## rhombohedral Zn4SSe2Te [R3m]
SevenNet-l3i5 (machine-learned potential) results
remark: doubtful: this method may have relaxed the cell to another structure than the given one
lowest optical phonon at the zone centre (negative if imaginary): -43.97 cm⁻¹

## cotunnite (PbCl2)
hybrid DFT (HSE06) results
computed band gap: 4.87 eV
observed: band gap = 4.86 eV (probably a direct gap, at an unstated temperature, from optical spectra, on microcrystals embedded in NaCl)

## monoclinic ordered Hg0.25Zn0.75S [Cm], P = 1.5 GPa
DFT (r2SCAN) results
computed band gap: 1.68 eV

## SnGe [P63mc]
mBEEF results
volume: 29.0 Å³ per atom

## rhombohedral SrSnS3 [R-3c]
SevenNet-0 (machine-learned potential) results
formation energy: -0.98 eV per atom

## monoclinic Cu2CdSiO3Se [Cm]
DFT (r2SCAN) results
density: 5.873 g/cm³
mean distance to the nearest neighbour: 1.899 Å
lattice constant a: 7.042 Å
lattice constant b: 7.081 Å
lattice constant c: 5.522 Å
β of the conventional cell: 125.9 °

## LuLiSSe [R-3m]
hybrid DFT (HSE06) results
computed smallest direct gap: 3.649 eV

## rhombohedral Lu2PbF2 [R-3m]
r2SCAN+D3(BJ) results
remark: without LO-TO splitting
highest zone-center phonon frequency: 334 cm⁻¹